Computed values

At the DFT-r2SCAN level, InGa2Al2Sb5 (I-4m2) shows a volume of 30.3 Å³ per atom.
According to AM05, Au2Ga (P63/mmc) (remark: without LO-TO splitting) has a highest zone-center phonon frequency of 179 cm⁻¹.
According to DFT-r2SCAN, CaCu3B (P4mm, no. 99) (on the lattice of CaPd3B) (remark: without LO-TO splitting) has a highest zone-center phonon frequency of 444 cm⁻¹.
At the r2SCAN+rVV10 level, tantalum pentoxide (Ta2O5) (Pmmn, no. 59) (-0.8% biaxial strain in the (100) plane) shows a volume of 13.6 Å³ per atom. In the lab, unstrained Ta2O5 (Pmmm) shows a volume of 12.73 Å³/atom (diffraction).
According to DFT-HSE06, Sc8Si5C (I-4, no. 82) has a volume of 18.6 Å³ per atom.
At the HISS level, ordered Mg0.75Zn0.25S0.75Te0.25 (R3m, no. 160) (remark: doubtful) shows a hole mass (harmonic mean over directions) of 0.535 m_e.
At the DFT-r2SCAN level, LaYInCd (F-43m, no. 216) shows a density of 6.606 g/cm³, a mean distance to the nearest neighbour of 3.337 Å, a lattice constant a of 7.705 Å and a mean distance from the Cd site to its 8 nearest neighbours of 3.337 Å.
At the EAM (force field) level, NiPt2Au9 (C2/m, no. 12) shows a transverse speed of sound in a polycrystal of 1.307 km/s and an elastic Debye temperature of 174.6 K.
At the DFT-HSE06 level, rock-salt SrO (Fm-3m) shows a calculated band gap of 4.79 eV. In the lab, it shows a band gap of 5.7 eV.
According to SevenNet-l3i5 (machine-learned potential), ordered Ge0.1Sn0.9 (R3m, no. 160) (+3% biaxial strain in the (0001) plane) (remark: without LO-TO splitting) has a highest zone-center phonon frequency of 189 cm⁻¹.
According to OFR2, TiNbPt6 (P4/mmm, no. 123) (on the lattice of TiNbRu6) has a density of states within about 0.2 eV of the Fermi level of 0.954 states/eV per atom.
According to DFT-PBEsol, ordered Cs0.5Rb0.5NaZrO3 (Amm2, no. 38) has a mean electronic relative permittivity of 3.329 and a long-wavelength refractive index (mean over directions) of 1.824.
According to DFT-PBEsol, YLiGa (P63/mmc) (at 4 GPa) has a volume of 19.1 Å³ per atom.
At the DFT-r2SCAN level, MoCu3 (P4/mmm, no. 123) shows a resistivity times mean free path, ρλ (in the basal plane) of 6.804 10⁻¹⁶ Ω m² and a resistivity times mean free path, ρλ (along c) of 15.71 10⁻¹⁶ Ω m².
At the DFT-r2SCAN level, iodine monofluoride (IF) (Cmcm, no. 63) shows a calculated band gap of 1.05 eV.
According to PBEsol+U, wolframite-type nickel molybdate (P2/c, no. 13) (-1% biaxial strain in the (001) plane) (remark: not the ground state) has a largest spin moment on one atom of 1.686 μB. When unstrained NiMoO4 (C2/m) is measured, the ordered moment is 1.45 μB (for Ni, 1.5 K, neutron powder diffraction).